Computed values

When the (11-20) surface of CdZnSSe [R3m] (8.1 Å film) is calculated with HSE06 hybrid DFT, the calculated lowest direct bandgap is 2.855 eV. Experiment gives Cd0.5Zn0.5S0.5Se0.5 (wurtzite, P63mc) a band gap of 2.45 eV (film, 300 K, optical transmission). When chalcopyrite magnesium silicon nitride is calculated with HSE06@PBE, the calculated lowest direct bandgap is 4.976 eV. Experimentally, MgSiN2 (Pna21) has a smallest direct gap of 6.35 eV (film, optical transmittance). When the (11-20) surface plane of rhombohedral AlAs3Ga4P2 [R3m, no. 160] (7.9-Å-thick slab) is calculated with r2SCAN meta-GGA, the calculated lowest direct bandgap is 1.825 eV. When the (010) surface of Cd3SSeTe [Cm] (6.5 Å film) is calculated with HSE06@PBE, the calculated lowest direct bandgap is 2.366 eV. We ran HSE06@PBE on the (010) surface plane of monoclinic AlB3N3P [Cm, no. 8] (4.2-Å-thick slab) and found that its calculated lowest direct bandgap is 1.537 eV. When the (010) surface of La2YScO6 [Cm] (7.5 Å film) is calculated with HSE06 hybrid DFT, the calculated lowest direct bandgap is 4.070 eV. When the (001) surface plane of beta-beryllium oxide (6.7-Å-thick slab) is calculated with GLLB-SC, the calculated lowest direct bandgap is 9.912 eV. In experiments on bulk BeO (P63mc), the band gap is 10.6 eV. We ran PBE+D3(BJ) on the (11-20) surface plane of rhombohedral AsIn2P [R3m, no. 160] (4.3-Å-thick slab) and found that its calculated lowest direct bandgap is 1.706 eV. When the (100) surface of Mg4ZnO5 [C2/m] (12.9 Å film) is calculated with DFT-LDA (remark: doubtful: the gap is so narrow that the bands may be crossed or inverted), the calculated lowest direct bandgap is 0.085 eV. When a sheet of ZrSSe [P3m1] (2 layers) is calculated with GLLB-SC, the calculated lowest direct bandgap is 2.039 eV. We ran r2SCAN+rVV10 on tetragonal BiKMg [P4/nmm, no. 129] and found that its calculated lowest direct bandgap is 0.901 eV. When it is measured, the band gap is 0.02 eV (single crystal, 5.2 K, scanning tunnelling spectroscopy). When the (11-20) surface plane of trigonal Si5Sn [P3m1, no. 156] (H-passivated thin film, t = 8.0 Å) is calculated with r2SCAN meta-GGA, the calculated lowest direct bandgap is 1.401 eV. When a sheet of InGaSe2 [P63mc] (3 layers) is calculated with HSEsol, the calculated lowest direct bandgap is 1.532 eV. We ran HSE06@PBE on the (001) surface plane of orthorhombic ZnAs (zinc monoarsenide) [Pbca, no. 61] (7.6-Å-thick slab) and found that its calculated lowest direct bandgap is 1.506 eV. When a nanosheet of orthorhombic AsBrSn2 [Pmn21, no. 31] (1 layer thick) is calculated with HSE06@PBE, the calculated lowest direct bandgap is 1.333 eV. We ran DFT (PBE) on the (010) surface plane of monoclinic Ge5SSeTe3 [Cm, no. 8] (4.1-Å-thick slab) and found that its calculated lowest direct bandgap is 0.994 eV. When hexagonal lanthanum oxide is calculated with HSE06@PBE, the calculated lowest direct bandgap is 5.851 eV. When La2O3 (C-form, Ia-3) is measured, the optical gap is 5.6 eV (film, onset of strong absorption, UV absorption edge). When the (11-20) surface of ferroelectric LiNbO3 [R3c] (10.3 Å film) is calculated with HSE06@PBE, the calculated lowest direct bandgap is 5.058 eV. When bulk LiNbO3 (R3c) is measured, the smallest direct gap is 4.3 eV (single crystal, 298 K, direct transition). When the (10-10) surface of Cu2InAlO4 [P-3m1] (5.4 Å film) is calculated with DFT (PBE), the calculated lowest direct bandgap is 1.091 eV. When rhombohedral Bi2GeTe4 [R-3m, no. 166] is calculated with DFT-LDA, the calculated lowest direct bandgap is 0.491 eV. Experiment gives Bi2GeTe4 (R-3m) a band gap of 0.23 eV. We ran HSEsol on the (110) surface plane of cubic barium chloride (15.5-Å-thick slab) and found that its calculated lowest direct bandgap is 5.959 eV. We ran PBE+D3 on the (11-20) surface plane of rhombohedral AsGaInP [R3m, no. 160] (8.3-Å-thick slab) and found that its calculated lowest direct bandgap is 1.217 eV. When MgZnO2 [P3m1] is calculated with r2SCAN+rVV10, the calculated lowest direct bandgap is 2.162 eV. When MgZnO2 (alloy, P63mc) is measured, the band gap is 4.5 eV (film). When the (11-20) surface of InAlPAs [R3m] (12.2 Å film) is calculated with HSE06@PBE, the calculated lowest direct bandgap is 1.948 eV.